Computed values

Calculations on Ga4 Se3 Te3 (Pm) with r2SCAN (remark: doubtful: it includes the strain energy of another functional's geometry) yield a ΔEf of -0.44 eV per atom.
Calculations on Fe3 Mn3 Pd1 (R3) with PET-OMat-S (machine-learned potential) yield a bulk modulus B0 of 109 GPa.
With PBEsol, we obtain for tetragonal ZrOS (P4/nmm) (+1% uniaxial strain along [110]) (remark: without LO-TO splitting) a top zone-centre optical mode of 571 1/cm.
With rev-vdW-DF2, we obtain for Al1 B1 N2 (Pm) (+1.2% biaxial strain in the (001) plane) a longest B bond length in the first coordination shell of 1.376 Å and a strain along the (001) plane normal of -0.647 %.
As measured, Ni3Te2 (P21/m) has a volume of 17.41 Å³/atom (diffraction). With revPBE, we obtain for Ni3Te2 (P21/m) a volume of 17.9 Å3/atom.
With TPSS, we obtain for Hf1 Mg4 N4 (P-43m) (remark: without LO-TO splitting) a top zone-centre optical mode of 665 1/cm.
Calculations on zircon-type BNbO4 (+3% shear strain between [110] and [001]) with PBEsol (remark: doubtful) yield an average electron effective mass of 6.71 m₀.
With PBE, we obtain for Al2 Ni1 Pt3 (Pmma) a ΔEf of -0.77 eV per atom.